| compound | symmetry | system | functional | remark | cell volume per atom [Å3/atom] | experiment |
|---|---|---|---|---|---|---|
| NbNiSi₃ | Cmmm | -1.6% axial strain in the [001] direction | SevenNet-l3i5 (machine-learned potential) | - | 14.2 | - |
| indium bismuthide (InBi) | P4/nmm | - | PBEsol | doubtful: it relaxed to a cell whose proportions differ from the given one's by over 8% | 29.3 | volume 29.88 Å³/atom (diffraction) |
| NiPtSn8 | C222 | - | SevenNet-0 (machine-learned potential) | - | 24.0 | - |
| carbon dioxide (CO₂) | P4₂/mnm | - | rVV10 | doubtful: two programs disagree under rVV10 | 14.0 | CO2 (Pa-3): volume 14.82 Å³/atom (150 K, diffraction) |